| Crystal | Space group | System | Functional | Remark | Result | measured |
|---|---|---|---|---|---|---|
| TiN | - | neutral C interstitial (C_i), supercell of 32 atoms | PBEsol | - | density of states within about 0.4 eV of the Fermi level 0.364 states/eV per atom | - |
| ScAlN2 | C2/m | neutral Al vacancy (V_Al), biaxial ε∥ = +1% in (11-20) ({110} in cubic indices), 36 atoms/cell, μi from the pure elements | PET-MAD-S 1.6 (machine-learned potential) | - | formation energy 8.55 eV | - |
| As2S3 | C2/m | Sn at the As position (Sn_As) (3-fold site), Sn doping level: 12.5% | r2SCAN+D3(BJ) | - | lattice constant a 13.19 Å; lattice constant b 3.616 Å; lattice constant c 9.228 Å; mean distance from the doped site to its 3 nearest neighbours 2.625 Å; change in volume per atom 0.912 % | - |
| ZrTiNbN3(010) slab | Imm2 | 6.6 Å thick | rev-vdW-DF2 | - | computed band gap 0.00 eV | - |
| GeSiC(010) slab | C2/m | 3.4 Å thick | r²SCAN | doubtful: it includes the strain energy of another functional's geometry | surface energy 1.08 J/m2 | - |
| ThCoAu | P6_3/mmc | - | PBEsol | - | volume 20.4 Å³/atom | - |
| BVS4(100) slab | I-4 | 5.0 Å thick | r²SCAN | - | ionization energy 6.11 eV | - |
| WSTe | Pm | - | PBE+D3(BJ) | - | volume 21.3 Å³/atom | - |
| ZrSn2S4Se2 | P3m1 | Nb at the Zr position (Nb_Zr), 1 of 4 replaced | LAK | doubtful: it includes the strain energy of another functional's geometry | substitution energy 2.34 eV | - |
| monoclinic Ga2O3(100) slab | - | 17.9 Å thick | HSE06@PBE | - | electron affinity 4.41 eV | electron affinity = 4 eV (single crystal, (100) face, photoemission spectroscopy) |
| W4SeTe7 | Cm | neutral Se-on-Te antisite (Se_Te) (site 3 of 7), 24-atom supercell, elemental reference states | PBE | doubtful: it includes the strain energy of another functional's geometry | formation energy -0.71 eV | - |
| Al3AsSb2 | P3m1 | Ge at the Sb position (Ge_Sb) (site 3 of 4), 1 of 12 replaced | PBEsol | - | computed gap between filled and empty levels 0.000 eV | - |
| PbBr2 | Cmce | sheet, 2 layers | r²SCAN | - | electron affinity 4.12 eV | - |
| Sb2Se3 | - | 2D form | PBE | - | electron affinity 4.47 eV | - |
| B3AlP2As2(010) slab | Cm | 8.5 Å thick | PBE | doubtful: it includes the strain energy of another functional's geometry | surface energy 0.84 J/m2 | - |
| K4IrO4(100) slab | I4/m | 7.8 Å thick | PBEsol | - | net magnetic moment 0.33 μB/atom | - |